First-principles data

| compound | symmetry | case | theory | remark | result | measured |
|---|---|---|---|---|---|---|
| scandium orthovanadate | No. 13 | (010) facet, 5.2 Å thick film | r²SCAN+rVV10 | - | electron affinity χ 4.90 eV | - |
| In5GaSe3S3 | No. 8 | - | r²SCAN+D3(BJ) | - | electron band mass 0.16 mₑ | - |
| BaSbAs | No. 11 | (010) facet, 4.3 Å thick film | DFT (PBEsol) | - | work function Φ 3.78 eV | - |
| indium antimony telluride | No. 71 | - | DFT-LDA | - | N(E) within ~0.2 eV of EF 0.308 states/eV per atom | - |
| Zr2TiNb2N5 | No. 107 | Se at the N position (Se_N) (next to 2 Nb and 4 Zr), 1 of 25 replaced | DFT (PBEsol) | - | N(E) within ~0.4 eV of EF 0.423 states/eV per atom | - |
| Si8CGe7 | No. 8 | - | HISS | - | calculated maximum bandgap in the neighbourhood of the Fermi energy 0.422 eV; calculated E_LUMO − E_HOMO 0.422 eV | - |
| SrGe2I6 | - | neutral I monovacancy (V_I) (next to 1 Ge and 2 Sr) in a sheet, 27-atom simulation cell | DFT (PBEsol) | doubtful | electron affinity χ 3.96 eV | - |
| CaCu3 | R-3m | - | r2SCAN meta-GGA | - | cell parameter a 4.126 angstrom; lattice parameter c 14.72 angstrom | - |
| SrZrPt2 | P4/mmm | (110) surface, 4.8 Å film | HSE06 hybrid DFT | - | calculated band gap 0.00 eV | - |
| SrCu2B2O6 | I4/mcm | Sc substituting for Sr, 1 in 4 | r2SCAN meta-GGA | not the ground state; doubtful: the result may have an error that comes from the set-up or the analysis | mean distance between the dopant and its 8 nearest neighbours 2.415 angstrom | - |
| V2Co2Zn | No. 127 | neutral Zn monovacancy (v_Zn), relative to the pure elements, supercell of 30 atoms | HSE06 hybrid DFT | doubtful: it includes the strain energy of another functional's geometry | formation enthalpy 2.32 eV | - |
| Sr3Sn5 | No. 63 | - | SevenNet-0 (machine-learned potential) | - | V/N 32.3 Å³/atom | volume 30.90 Å³/atom (diffraction) |
| copper metagermanate | - | nanosheet | optPBE-vdW | - | valence band maximum below the vacuum level 6.57 eV | - |
| In3Ga2P5 | C2 | (100) surface, 18.0 Å film | HSE06@PBE | - | calculated band gap 1.78 eV | - |
| Sc2O2ClBr | - | Se at the Br position (Se_Br) in a sheet, 1 of 4 replaced | r²SCAN+D3(BJ) | doubtful | valence band maximum below the vacuum level 7.05 eV | - |
| indium gallium zinc oxide | No. 160 | Ge at the Zn position (Ge_Zn), 1 of 4 replaced | SOGGA | - | energy of substitution 1.62 eV | - |